Q: What does PET-OMAD-S (machine-learned potential) give for rock-salt CdO?
A: The Voigt–Reuss–Hill shear modulus is 48.96 GPa, the Hill-averaged Young's modulus is 131.4 GPa, the elastic modulus C11 is 205.5 GPa, the elastic modulus C12 is 104.8 GPa, the elastic modulus C44 is 48.08 GPa and the Hill-averaged Poisson ratio is 0.342.

Task: estimate the GGA-PBEsol result for MgZr3Zn2NiAl2 (Amm2, orthorhombic) (remark: without LO-TO splitting).
Answer: top zone-centre optical mode 355 1/cm

Q: What does r²SCAN give for CaZn2Se3 (P3m1, trigonal)?
A: The hole effective mass (harmonic mean over directions) is 0.564 m0.

Q: What does GGA-PBEsol give for TlHF2 (R-3m, rhombohedral)?
A: The hole effective mass (harmonic mean over directions) is 3.146 m0, the Voigt–Reuss–Hill shear modulus is 3.45 GPa, the Hill-averaged Young's modulus is 9.87 GPa, the elastic modulus C11 is 28.22 GPa and the elastic modulus C12 is 19.61 GPa.

Q: What does PET-OMAD-S (machine-learned potential) give for YSc2InN4 (I4/mmm, tetragonal)?
A: The min. optical phonon freq. at Γ (imag. as negative) is 142.4 1/cm, the direction-averaged lattice contribution to the thermal conductivity at room temperature is 6.071 W/m-K, the phonon thermal conductivity κ_ph in the plane normal to c at room temperature is 6.390 W/m-K, the c-axis phonon thermal conductivity κ_ph at room temperature is 5.432 W/m-K and the average lattice thermal conductivity of the isotopically pure crystal at room temperature is 6.073 W/m-K.

Q: What does HSE06 give for RhPtNi2Cu4 (Fmm2, orthorhombic)?
A: The formation energy from the elements is -0.07 eV per atom.

Task: estimate the HLE17 result for InAlPAs (R3m, rhombohedral).
Answer: theoretical E_g 1.57 eV

Task: estimate the PET-OMat-S (machine-learned potential) result for In4AlP4Bi (Imm2).
Answer: Voigt–Reuss–Hill shear modulus 23.17 GPa, Hill-averaged Young's modulus 60.84 GPa, Hill-averaged Poisson ratio 0.313, polycrystalline P-wave velocity 4.146 km s⁻¹, transverse elastic wave velocity in the polycrystal 2.163 km s⁻¹ and Debye temperature from elastic constants 238.8 K

Q: What does r2SCAN+rVV10 give for TiMoS3Se (P3m1, trigonal)?
A: The D(E) averaged from about 0.2 eV below to about 0.2 eV above E_F is 0.351 states/eV per atom.

Task: estimate the GGA-PBEsol result for PbCd3Se2S2 (C2, monoclinic) (remark: doubtful).
Answer: conduction-band effective mass 0.58 m0

Q: What does r2SCAN+D4 give for zinc-blende ZnS (F-43m) (-2% uniaxial strain along [001])?
A: The min. optical phonon freq. at Γ (imag. as negative) is 278.2 1/cm, the mean electronic dielectric constant ε_∞ is 5.437, the isotropically averaged refractive index n(λ → ∞) is 2.332 and the birefringence Δn (n_e − n_o) is -0.022.
In experiments on unstrained ZnS (F-43m), the electronic permittivity is 5.13 and the refractive index is 2.2645 (polycrystal, at 2000 nm, 295 K). In experiments on unstrained ZnS (wurtzite, P63mc), the size of the birefringence is 0.004 (single crystal, at 1400 nm).

Task: estimate the GGA-PBEsol result for Pb5S4Te (R-3m, rhombohedral) (under biaxial strain of +2% in the (11-20) plane).
Answer: cell volume per atom 27.8 Å³ per atom